compound & space group & system & observed & functional & remark & result \\
\hline
As1 Li3 S1 Se3 & Cm, No. 8 & - & - & PBEsol & - & lowest q = 0 optical phonon frequency ν$_{opt}$ (minus sign if imaginary) 47.24 1/cm; average high-frequency dielectric constant 5.945; long-wavelength refractive index n$_{∞}$ averaged over polarisation directions 2.438 \\
As5 In6 N1 & P31m, No. 157 & - & - & PBEsol & - & lowest q = 0 optical phonon frequency ν$_{opt}$ (minus sign if imaginary) 41.84 1/cm \\
La2 O2 Sr2 Te3 & C2/m, No. 12 & - & - & HSE06 & - & lowest q = 0 optical phonon frequency ν$_{opt}$ (minus sign if imaginary) 53.85 1/cm \\
B3As2Sb & I-4m2 & +2% biaxial strain in the (001) plane & - & r²SCAN & - & E$_{strain}$ 10.02 meV/atom; ⟨σ$_{∥}$⟩ (tension positive) 5.173 GPa \\
SnGe5Si2 & Cmm2 & - & - & LDA & doubtful: the gap is so narrow that the bands may be crossed or inverted & calculated lowest direct band-gap energy E$_{dir}$ 0.138 eV \\
Ba4Co2Ag2CN & I4/mmm & - & - & TM & - & formation energy -0.08 eV per atom \\
FeIn2Si & P63/mmc & - & - & PBEsol & - & B$_{0}$ 71 GPa \\
calcium zirconate (CaZrO$_{3}$) & R-3, No. 148 & - & CaZrO3 (Pm-3m): volume = 12.99 Å³/atom (diffraction) & MS-PBEl & - & average volume per atom 14.1 A^3/atom \\
As1 Ga1 In1 P1 & P-4m2, No. 115 & - & - & PET-OMat-S (machine-learned potential) & without LO-TO splitting & highest-frequency Γ mode without LO–TO splitting 326 1/cm \\
Mn1 Ni1 Rh1 Sc1 & Pmmm, No. 47 & - & - & PBEsol & - & net magnetization 1.10 μ_B/atom \\
Cd1 Ga2 Zr1 & P4/mmm, No. 123 & - & - & PBEsol & - & B$_{0}$ 105 GPa \\
WRu4Al3 & I4/mmm & - & - & PBEsol & - & B$_{0}$ 252 GPa \\
As4 Ca4 Cd1 Zn1 & Cm, No. 8 & - & - & PBEsol0 & - & calculated lowest direct band-gap energy E$_{dir}$ 2.205 eV \\
NaMg2InSe3S & Cm & - & - & r²SCAN & - & formation energy -1.25 eV per atom \\
Ag1 Au1 Ba1 Mg1 & R3m, No. 160 & - & - & r²SCAN & - & calculated bandgap 0.00 eV \\
barium antimonate (BaSb$_{2}$O$_{6}$) & P4/mmm, No. 123 & biaxially strained by -2% in the (001) plane & - & revTPSS & - & density of states N(E) averaged over approximately E$_{F}$ ± 0.2 eV 0.184 states/eV per atom \\
Ba2 F1 H1 I2 & P-4m2, No. 115 & +1.6% [110] uniaxial strain & - & LDA & - & average volume per atom 26.5 A^3/atom \\
Au2 Sn2 Sr1 & P2$_{1}$/m, No. 11 & - & - & r²SCAN & - & average volume per atom 25.2 A^3/atom \\
Mg4 O8 Sn1 Zr1 & P2/m, No. 10 & - & - & PBEsol & - & calculated bandgap 3.50 eV \\
Al3 Hf2 W1 & R-3m, No. 166 & - & - & r²SCAN & - & basal-plane resistivity due to electron-phonon scattering at 300 K 43.22 μΩ·cm; c-axis resistivity due to electron-phonon scattering at 300 K 19.19 μΩ·cm; electron-phonon coupling constant λ 0.416; electron mean free path (EMFP) at 300 K 5.002 nm \\
N2 Ti3 & R-3c, No. 167 & - & - & HSE12 & - & calculated bandgap 0.00 eV \\
TiV2Si6 & C222 & on the lattice of TiNb2Si6 & - & r²SCAN & - & average nearest-neighbor distance ⟨d$_{NN}$⟩ 2.566 Å; ⟨d$_{NN}$⟩ (V site, 10-fold coordination) 2.685 Å \\
Ga1 Ir1 Mn1 & I4mm, No. 107 & using the MnCoGa cell parameters & - & PBEsol & - & net magnetization 0.84 μ_B/atom \\
K2 O6 Rb2 S1 Se1 & P3m1, No. 156 & - & - & SevenNet-0 (machine-learned potential) & - & formation energy -1.63 eV per atom \\